Computed values

WC-type niobium mononitride, sulfur atom occupying a nitrogen lattice site (SN), dopant: S, 25% by GGA-PBEsol → lattice constant a 3.034 Å, lattice constant c 2.954 Å, mean distance from the doped site to its 6 nearest neighbours 2.348 Å, change in volume per atom 10.98 %
TiMo3N4 in #187, sulfur atom occupying a nitrogen lattice site (SN) (next to 6 Mo), biaxial ε_∥ = +1.5% on (0001), doping level 1/16 by GGA-PBE → lattice constant a 2.899 Å, lattice constant c 11.40 Å, mean distance from the doped site to its 6 nearest neighbours 2.338 Å, change in volume per atom 1.358 %
Hf2TiVN4 in #10, tin atom occupying a vanadium lattice site (Sn_{V}), site fraction 1/4 by GGA-PBE → lattice constant a 5.342 Å, lattice constant b 3.157 Å, lattice constant c 5.488 Å, mean distance from the doped site to its 6 nearest neighbours 2.214 Å, change in volume per atom 2.518 %
Na in Pm-3n by GGA-PBE → lattice constant a 6.689 Å, density 1.020 g/cm³, mean distance to the nearest neighbour 3.443 Å, mean distance from Na to its 12 nearest neighbours 3.824 Å; vs experimental value: Na (β, bcc, Im-3m): density 0.97 g/cm³ (293 K)
W4S7Se in #8, phosphorus atom occupying a sulfur lattice site (PS) (site 4 of 7), site fraction 1/14 by PBE+D3(BJ) → lattice constant a 24.72 Å, lattice constant b 3.180 Å, lattice constant c 5.505 Å, mean distance from the doped site to its 3 nearest neighbours 2.421 Å, change in volume per atom -0.794 %
aluminum antimonide in #156, tin atom occupying an antimony lattice site (SnSb), biaxial ε_∥ = -0.75% on (0001), doping level 1/18 by GGA-PBEsol → lattice constant a 4.317 Å, lattice constant c 7.172 Å, mean distance from the doped site to its 4 nearest neighbours 2.632 Å, change in volume per atom 0.261 %
hcp Mg in P63/mmc by GGA-PBEsol → lattice constant a 3.180 Å, lattice constant c 5.138 Å; vs experimental value: a = 3.21, c = 5.21 Å (hcp, 298 K)
HfTiSe4, lanthanum atom occupying a hafnium lattice site (LaHf) in a sheet, site fraction 1/6 by r²SCAN → lattice constant a 3.712 Å, lattice constant b 6.444 Å, height between the outermost atoms 3.336 Å, mean distance from the doped site to its 6 nearest neighbours 2.930 Å, change in area per atom 2.166 %
LaOH in #129, chlorine atom occupying an oxygen lattice site (ClO), site fraction 1/8 by GGA-PBE → lattice constant a 8.250 Å, lattice constant c 5.834 Å, mean distance from the doped site to its 4 nearest neighbours 2.811 Å, change in volume per atom 5.648 %
Si8CGe7 in #38, arsenic atom occupying a germanium lattice site (AsGe) (site 2 of 4), dopant: As, 14.3% by r²SCAN → lattice constant a 3.888 Å, lattice constant b 15.17 Å, lattice constant c 10.62 Å, mean distance from the doped site to its 4 nearest neighbours 2.394 Å, change in volume per atom -0.263 %
KHgAs in #194 by GGA-PBEsol → lattice constant a 4.524 Å, lattice constant c 9.947 Å; vs experimental value: a = 4.506, c = 9.976 Å (diffraction)
TiNbO4, (100)-oriented film, ~10 Å slab cut parallel to the {110} planes of the tetragonal parent structure by GGA-PBEsol → lattice constant a 2.956 Å, lattice constant b 6.755 Å, mean distance to the nearest neighbour 1.914 Å, height between the outermost atoms 9.116 Å